ordered Mg0.25Zn0.75O [Amm2], (010) surface, 11.5 Å film by rigid-ion Morse (force field) (remark: doubtful: the cell's symmetry or starting geometry may have kept it from a lower structure) => surface formation energy 2.84 J/m2
BiGa [P4/nmm], Cd_Ga center, 25% Cd by PBE+D3(BJ) => electronic DOS in a window of about ±0.4 eV centered on the Fermi energy 0.468 states/eV per atom
2H-SnS2 by PBE+D3(BJ) => average volume per atom 22.5 A^3/atom
ZnHgCdS3 [Cm], (010) surface, 8.1 Å film by GGA-PBE => surface formation energy 0.27 J/m2
TiNi [P2_1/m], B_i⁰ center, under -1.5% of biaxial strain in the (010) plane, 24-atom cell, Ti-rich by PET-OMat-S (machine-learned potential) => ΔE_f -0.10 eV
Ir2LaAs2 [P4/nmm] by PET-OMAD-S (machine-learned potential) => average volume per atom 18.4 A^3/atom
AlGa2ScO6 [R3] by vdW-DF-cx => calculated maximum bandgap in the neighbourhood of the Fermi energy 3.790 eV, calculated energy gap between occupied and unoccupied states 3.790 eV
NiCu3 [Cmmm] by GGA-PBEsol => a 5.016 Å, length of lattice vector b 7.011 Å, cell parameter along the c axis 2.512 Å
FeB-type TiSi by MACE-MPA-0 (machine-learned potential) => E_form -0.77 eV per atom [experimental value: formation enthalpy -145 kJ/mol (direct reaction calorimetry)]
ordered Al0.75Ga0.25P [P-43m], Ge_Ga center, 1 in 4 by PBE+D3 (remark: doubtful: the moment doesn't fit the electron count, so bands are partly filled on this k-mesh) => total magnetic moment per cell 0.702 μ_B, highest spin magnetic moment among all atomic sites 0.069 μ_B
ordered KBr0.75Cl0.25 [Im-3m] by r2SCAN0 => calculated maximum bandgap in the neighbourhood of the Fermi energy 6.653 eV, calculated energy gap between occupied and unoccupied states 6.653 eV
Ga2TaScAs2 [F222], (110) surface, 4.4 Å film by GGA-PBEsol => surface formation energy 0.96 J/m2
KNa2Au3Sb2 [R3m] by PET-MAD-S 1.6 (machine-learned potential) => Γ-point frequency of the computational cell's topmost phonon branch 193.9 cm⁻¹
simple cubic Ge, V_Ge⁰ center, 32-atom cell, from the pure elements by r²SCAN (remark: doubtful: it includes the strain energy of another functional's geometry) => ΔE_f 0.53 eV [experimental value: Ge (diamond cubic, Fd-3m): vacancy formation energy 2 eV (approximate, charged vacancies, quenching)]
D03 WTa3 by GGA-PBEsol => average volume per atom 17.1 A^3/atom
WMoS4 [P-3m1] by rev-vdW-DF2 => calculated maximum bandgap in the neighbourhood of the Fermi energy 0.748 eV, calculated energy gap between occupied and unoccupied states 0.748 eV [experimental value: WMoS4 (alloy, P63/mmc): band gap 1.4 eV (photoluminescence at ambient conditions)]
ZnCu5S4Te2 [P3m1] by PBE+D4 => electronic DOS in a window of about ±0.4 eV centered on the Fermi energy 0.410 states/eV per atom
ordered GaAs0.75P0.25 [Cm] by PBE+D3(BJ) => calculated maximum bandgap in the neighbourhood of the Fermi energy 0.800 eV, calculated energy gap between occupied and unoccupied states 0.800 eV [experimental value: GaAs0.75P0.25 (alloy, F-43m): band gap 1.72 eV (film, photoluminescence)]
TiZrHfN3 [P3m1], V_N⁰ center (next to 3 Ti and 3 Zr), 24-atom cell, from the pure elements by PET-OMAD-S (machine-learned potential) => ΔE_f 2.97 eV
GaSc2N3 [P-3m1], (10-10) surface, 10.8 Å film by RPBE (remark: doubtful: it includes the strain energy of another functional's geometry) => surface formation energy 2.62 J/m2
CuAgCs2O2 [C2/m], (010) surface, 8.9 Å film by MACE-MPA-0 (machine-learned potential) => surface formation energy 0.20 J/m2
ZrTiSi4 [C2/m] by PET-OMat-S (machine-learned potential) => average volume per atom 15.7 A^3/atom
ordered Cd0.25Zn0.75S0.75Se0.25 [Cm], Zn_S⁰ center (site 4 of 6), 32-atom cell by GGA-PBEsol => average nearest-neighbor outward relaxation at the defect site 0.023 Å, maximum displacement of a host atom from its unrelaxed position 0.760 Å
SnZnO3 [C2/m], (100) surface, 19.0 Å film by PBE+D3(BJ) => conduction band minimum below the vacuum level 5.53 eV